formula, symmetry, case, theory, remark, result, experiment
rock-salt NaBr, Fm-3m, -, DFT (LDA), "of the electrons alone, at long wavelengths", refractive index (RI) 1.75; Δn 0.000, "refractive index = 1.6355 (rock-salt, at 656 nm)"
monoclinic Ga₂S₃, Cc, -, AM05, -, V/N 22.0 Å3/atom, "volume = 21.34 Å³/atom (294 K, diffraction)"
Cs2TlAgBr6, Fm-3m, -, PBE0, -, E_f -1.16 eV atom⁻¹, -
MnP-type RhGe, -, -, AM05, -, E_f -0.58 eV atom⁻¹, formation enthalpy = -113.8 kJ/mol (direct synthesis calorimetry)
corundum-type Mg₄Ta₂O₉, P3̄c1, on the r2SCAN structure, r2SCAN0, -, calculated energy band gap 7.08 eV, -
tetragonal MnGeAs₂, I4̄2d, -, optB86b-vdW, -, calculated lowest direct bandgap 0.72 eV, -
monoclinic CrP₄, C2/c, -, PBE+D3, -, vL 8.39 km s⁻¹; vT 5.23 km s⁻¹; θD 694 K, -
cubic BAs, F-43m, -, r2SCANh, -, single-crystal elastic constant C33 297 GPa; single-crystal elastic constant C44 162 GPa; single-crystal elastic constant C66 162 GPa, "C44 = 149 GPa (cubic, single crystal, 298 K)"
chalcopyrite CuInTe₂, -, -, vdW-DF-cx, -, E_f -0.19 eV atom⁻¹, formation enthalpy = -107.1 kJ/mol
hexagonal W₅B₂₁, P6₃/m, -, DFT-r2SCAN, -, E_f -0.23 eV atom⁻¹, -
CdI2-type VCl₂, -, -, DFT-PBE, -, V/N 24.7 Å3/atom, -
CaCu5-type LaNi₅, -, -, BEEF-vdW, -, Ni spin moment 0.40 μ_B, -
tetragonal CoF₂, P4₂/mnm, -, optB88-vdW, -, incompressibility 111 GPa, bulk modulus = 108.7 GPa
rock-salt PrAs, -, -, PBE0, -, E_f -1.77 eV atom⁻¹, formation enthalpy = -73.4 kcal/mol (NaCl structure)
orthorhombic NdGaO₃, -, -, SCAN, without LO-TO splitting, top zone-centre optical mode 694 cm⁻¹, -
pyrite-type MnSe2, Pa-3, -, r2SCAN+rVV10, in its own antiferromagnetic order, total magnetic moment per atom 0.00 Bohr magnetons per atom, "MnSe2 (P-3m1): saturation moment per atom = 1.3 μB (monolayer, film, approximate, MBE-grown on GaSe-seeded GaAs)"